Within SevenNet-0+D3(BJ) (machine-learned potential), Kr in P6₃/mmc, #194 is found to have an atomic volume of 51.9 Å³ per atom.

La₂Y₂PtCu₃ in Pmm2, #25 (Pmm2 configuration, 75% heteroatomic pairs) was studied in r²SCAN, where its atomic volume equals 23.5 Å³ per atom.

Within GGA-PBEsol, La₂HfRh₄Ge₃ in P4̄m2, #115 ((100)-plane biaxial strain: +2%) is found to have an atomic volume of 19.0 Å³ per atom.

Si₂H₄O₂SSe in Pc, #7 was studied in r2SCAN+D3(BJ), where its atomic volume equals 14.1 Å³ per atom.

3R-MoSe₂ in R3m, #160 (-1% [0001] uniaxial strain) was studied in GFN1-xTB (tight binding) (remark: doubtful: it relaxed to a cell whose proportions differ from the given one's by over 8%), where its atomic volume equals 20.0 Å³ per atom.

AuAgZn₂ in Fm3̄m, #225 was studied in PBEsol+SOC, where its atomic volume equals 15.2 Å³ per atom. As measured, it has a volume of 15.60 Å³/atom (diffraction).

ordered Si₀.₅Sn₀.₅ in P3̄m1, #164 (-2% [112̄0] uniaxial strain) was studied in SG4, where its atomic volume equals 26.4 Å³ per atom.

Within GGA-PBEsol, Sc4PdPt2Ga in R-3m is found to have an atomic volume of 17.6 Å³ per atom.

Within rVV10, As in C2/m (remark: doubtful: it relaxed to a cell whose proportions differ from the given one's by over 8%) is found to have an atomic volume of 23.8 Å³ per atom. In experiments on As (R-3m), the volume is 21.33 Å³/atom (78 K, diffraction).

Within GGA-PBEsol, ordered CaAuAs₀.₅Sb₀.₅ in P3m1, #156 is found to have an atomic volume of 22.7 Å³ per atom.

Within r²SCAN, Sn₃SiC in Cm, #8 is found to have an atomic volume of 23.4 Å³ per atom.

Within GGA-PBEsol, Sc₅AgSe₈ in I4̄, #82 is found to have an atomic volume of 22.6 Å³ per atom.

ZrCoSi in Pnma (+2.4% biaxial strain in the (010) plane) was studied in r²SCAN, where its atomic volume equals 15.0 Å³ per atom.

Pb₃C in Cmme, #67 was studied in HISS, where its atomic volume equals 25.6 Å³ per atom.

Sn₂TiS₂Se₄ in P3̄m1, #164 was studied in rev-vdW-DF2, where its atomic volume equals 23.9 Å³ per atom.

MoS₃ in P6₃, #173 was studied in r²SCAN, where its atomic volume equals 21.3 Å³ per atom.